At the HSE06 level, bcc Li (+2.4% [001] uniaxial strain) shows a volume of 20.8 Å³ per atom. In the lab, unstrained Li (Im-3m) shows a volume of 21.61 Å³/atom (293 K, diffraction).